We ran DFT-PBEsol on CaMgSe2 (space group No. 123) and found that its volume per atom is 23.0 A^3/atom.

We ran SevenNet-0 (machine-learned potential) on LaHfNO2 (space group I212121) and found that its volume per atom is 14.0 A^3/atom.

In experiments on unstrained TaS2 (Fmm2), the volume is 35.06 Å³/atom (diffraction). When 1T-tantalum disulfide (space group No. 164) ((0001) plane strained biaxially by +1.2%) is calculated with HSE06+D3(BJ), the volume per atom is 18.4 A^3/atom.

When BaSrPI (space group No. 160) is calculated with DFT (LDA), the volume per atom is 34.4 A^3/atom.